wurtzite magnesium selenide
functional: HSE06+D3
calculated band gap: 3.81 eV
experiment: MgSe (zinc blende, F-43m): band gap = 4.05 eV (300 K)

C<sub>6</sub>H<sub>4</sub>O<sub>4</sub>N<sub>2</sub> (P-1)
functional: r2SCAN+rVV10
calculated band gap: 2.28 eV

TiSrTeO<sub>6</sub> (P-31c)
functional: DD-r2SCANH with spin-orbit coupling
calculated band gap: 5.66 eV

SnZrTe<sub>4</sub> (Cmc2<sub>1</sub>)
functional: HSE06+D3
calculated band gap: 0.43 eV

Ge<sub>2</sub>SiS<sub>6</sub> (Ibam)
functional: HSE
calculated band gap: 2.75 eV

ordered GeTe<sub>0.5</sub>Se<sub>0.5</sub> (R-3m)
functional: QSGW
calculated band gap: 0.47 eV

Sr<sub>7</sub>CuZr<sub>8</sub>B<sub>16</sub>O<sub>48</sub> (P1)
functional: GGA-PBEsol
calculated band gap: 0.71 eV

MnBi<sub>8</sub>Sb<sub>3</sub>S<sub>16</sub>Br<sub>4</sub> (P-1)
functional: HSE
calculated band gap: 0.00 eV

CrB-type GaLa, spin-paired calculation
functional: r²SCAN
calculated band gap: 0.00 eV

GeAsSe (Pnna)
functional: G0W0 with spin-orbit coupling
calculated band gap: 2.52 eV

MoO<sub>2</sub>Br<sub>2</sub> (molybdenum dibromide dioxide) (Cc)
functional: HSE
calculated band gap: 2.19 eV

TiAs (P63/mmc)
functional: r²SCAN
calculated band gap: 0.00 eV

ScTlS<sub>2</sub> (R-3m)
functional: HSE
calculated band gap: 1.31 eV
experiment: ScTlS2 (P63/mmc): band gap = 1.51 eV (optical)

Mg24Ni7VO32 (Pm-3m)
functional: r2SCAN+U
calculated band gap: 1.27 eV

LaHf2F11 (Ibam)
functional: DD-RSH-CAM with spin-orbit coupling
calculated band gap: 13.16 eV

TiHf<sub>2</sub>O<sub>6</sub> (P2<sub>1</sub>/c)
functional: DD-r2SCANH with spin-orbit coupling
calculated band gap: 5.42 eV

ZnCa<sub>4</sub>O<sub>5</sub> (I4)
functional: HSE
calculated band gap: 4.89 eV

Cs<sub>4</sub>Ge<sub>3</sub>I<sub>10</sub> (I4/mmm)
functional: r2SCAN+rVV10
calculated band gap: 0.79 eV

Ag2HgGeSeS3 (Cm)
functional: HSE
calculated band gap: 1.10 eV

YRhCd2 (Cmcm)
functional: r²SCAN
calculated band gap: 0.00 eV

TiCs<sub>2</sub>Te<sub>3</sub>O<sub>12</sub> (R-3m)
functional: HSE
calculated band gap: 3.33 eV

AcVO4 (P21/c)
functional: r2SCAN+U
calculated band gap: 4.11 eV

Sr<sub>2</sub>O<sub>2</sub>F<sub>2</sub> (C2/m), start: r²SCAN
functional: GW (G0W0 from r2SCAN)
calculated band gap: 6.58 eV

ZnAg<sub>2</sub>GeTe<sub>2</sub>Se<sub>2</sub> (C2)
functional: HSE
calculated band gap: 0.60 eV